Hf4MoIr3 [I4/mmm] was studied in PET-OMat-S (machine-learned potential) (remark: without LO-TO splitting), where its highest-frequency Γ mode without LO–TO splitting equals 211 cm^-1.
Within B3LYP, Rb2AgYF6 [Fm-3m] (on the lattice of Rb2KYF6) is found to have a computed direct band gap of 5.430 eV and a median of the optical transition energies of 15.83 eV.
Within r²SCAN, La2FeRhGe4 [Amm2] (-0.75% biaxial strain in the (010) plane) (remark: doubtful: the average over energy may be far from the value at the Fermi level itself, and can even change the other way) is found to have a DOS within ~0.2 eV of EF of 0.397 states/eV per atom.
MgZn4S3Se2 [R3m] was studied in GGA-PBEsol, where its min. optical phonon freq. at Γ (imag. as negative) equals 38.95 cm^-1.
Within HSE, ZnSiSbAs [I212121] is found to have a computed band gap of 1.0 eV.
Within N12, HfZr4C4As [I4/mmm] is found to have a DOS within ~0.2 eV of EF of 0.207 states/eV per atom.
K2CdSiSe4 [I-42m] was studied in GGA-PBEsol (remark: doubtful: the cell is unstable against strain in DFT), where its single-crystal elastic constant C11 equals 32.31 GPa, its single-crystal elastic constant C12 equals 28.54 GPa, its single-crystal elastic constant C13 equals 20.79 GPa, its single-crystal elastic constant C33 equals 63.76 GPa and its single-crystal elastic constant C44 equals -18.48 GPa.
Zn3GeO4 [P1] was studied in SevenNet-0 (machine-learned potential), where its min. optical phonon freq. at Γ (imag. as negative) equals 63.00 cm^-1.
CsNa2AsSe4 [I-42m] was studied in HSE, where its average electron effective mass equals 0.76 m0.
Within OFR2, Mg7Ga [P-6m2] is found to have a ΔHf of 0.0 eV atom⁻¹.
Within r2SCAN+D3(BJ), C5H12Cl2N4OZn [P-1] (at 3 GPa) is found to have a min. optical phonon freq. at Γ (imag. as negative) of 44.76 cm^-1.
CaAg2SnTe4 [I-42m] was studied in HSE, where its mean atomic volume equals 36 Å³ per atom.
Within TASK, LuCr2AlO6 [R3] (remark: doubtful) is found to have a reciprocal of the direction-averaged inverse hole effective mass of 4.818 m0.
LaZnGa [Ima2] was studied in r2SCAN+SOC, where its ΔHf equals -0.6 eV atom⁻¹.
BaZnAsF [P4/nmm] was studied in r²SCAN, where its computed direct band gap equals 0.590 eV.
Within TM, CdMnAu2 [Fm-3m] is found to have a magnetization M of 1.1 μ_B/atom.
Within rev-vdW-DF2, Sc2Si4O11 [P-1] is found to have an average electron effective mass of 1.24 m0.
Within HSE, Sr4CaZn [P4/mmm] is found to have a computed band gap of 0.0 eV.
Within LAK, Mg6TiO8 [Fm-3m] (+2% uniaxial strain along [001], other dimensions held) is found to have a computed direct band gap of 4.434 eV.
Pt4Cu3 [R3] (-1.5% uniaxial strain along [1-100]) was studied in GGA-PBEsol, where its DOS within ~0.2 eV of EF equals 0.805 states/eV per atom, its strain energy per atom equals 2.231 meV/atom and its axial stress under uniaxial loading (tensile positive) equals -3.187 GPa.
Within GGA-PBEsol, MgHg2ZnSe4 [Aem2] is found to have a ρ_calc of 6.328 g/cm³, a mean nearest-neighbor separation of 2.530 Å, a length of lattice vector a of 8.414 Å, a lattice constant b of 8.381 Å and a lattice parameter c of 12.01 Å.
Experimentally, SiO2 (P3121) has a volume of 12.58 Å³/atom (diffraction). SiO2 [I41/amd] (started as I41/amd) was studied in BKS (force field), where its mean atomic volume equals 21 Å³ per atom.
Within GGA-PBEsol, Pd3Zn [Cmmm] is found to have a vt (polycrystal) of 2.289 km/s and a Debye temperature derived from elastic moduli of 316.7 K.
Within GW (G0W0 from r2SCAN), C8H8OS2 [P-1] (remark: doubtful: the cell may not be fully relaxed) is found to have a computed band gap of 4.0 eV.